Calculated properties

Ti<sub>2</sub>Al<sub>2</sub>CN (Imm2)
functional: MACE-MPA-0 (machine-learned potential)
remark: without LO-TO splitting
highest-frequency Γ mode without LO–TO splitting: 743 1/cm

MnNi7 (Fm-3m), -1.5% biaxial strain in the (001) plane
functional: hybrid DFT (HSE06)
remark: doubtful: the cells may be in different spin or electronic states, so their differences needn't come from the stated change; without LO-TO splitting
highest-frequency Γ mode without LO–TO splitting: 316 1/cm

BaZrO<sub>3</sub> (I4/mcm), +1.5% shear strain between [110] and [001]
functional: r2SCAN+D3(BJ)-ATM
remark: without LO-TO splitting
highest-frequency Γ mode without LO–TO splitting: 805 1/cm
expt.: unstrained BaZrO3 (cubic perovskite, Pm-3m): highest zone-centre phonon = 516 cm⁻¹ (single crystal, infrared reflectivity with Kramers-Kronig analysis)

Ta2CrIr (P4/mmm), at 8 GPa
functional: MACE-MPA-0 (machine-learned potential)
remark: without LO-TO splitting
highest-frequency Γ mode without LO–TO splitting: 209 1/cm

WC-type NbN (P-6m2), +1.2% shear strain between [11-20] and [0001]
functional: MACE-MPA-0 (machine-learned potential)
remark: without LO-TO splitting
highest-frequency Γ mode without LO–TO splitting: 550 1/cm

Pd<sub>3</sub>In (Pm-3m), +2% uniaxial strain along [001]
functional: DFT (r2SCAN)
remark: without LO-TO splitting
highest-frequency Γ mode without LO–TO splitting: 196 1/cm

BaSrAgZn (R3m)
functional: SevenNet-l3i5 (machine-learned potential)
remark: without LO-TO splitting
highest-frequency Γ mode without LO–TO splitting: 159 1/cm

ordered Ta<sub>0.75</sub>Nb<sub>0.25</sub>W<sub>1.5</sub>Mo<sub>0.5</sub> (Immm)
functional: hybrid DFT (HSE06)
remark: without LO-TO splitting
highest-frequency Γ mode without LO–TO splitting: 265 1/cm

WCu<sub>5</sub>Al<sub>4</sub> (P4/mmm)
functional: SevenNet-l3i5 (machine-learned potential)
remark: doubtful: it relaxed to a cell whose proportions differ from the given one's by over 8%; without LO-TO splitting
highest-frequency Γ mode without LO–TO splitting: 242 1/cm

NiCdGa (Amm2)
functional: DFT (PBEsol)
remark: without LO-TO splitting
highest-frequency Γ mode without LO–TO splitting: 282 1/cm

Sc<sub>3</sub>SbSe<sub>2</sub> (Immm), at 0.5 GPa
functional: DFT (r2SCAN)
remark: without LO-TO splitting
highest-frequency Γ mode without LO–TO splitting: 276 1/cm

LaLuCo<sub>2</sub>Si<sub>2</sub> (Imma), +2.4% uniaxial strain along [100], other dimensions held
functional: PET-OMat-S (machine-learned potential)
remark: doubtful: it relaxed to a cell whose proportions differ from the given one's by over 8%; without LO-TO splitting
highest-frequency Γ mode without LO–TO splitting: 351 1/cm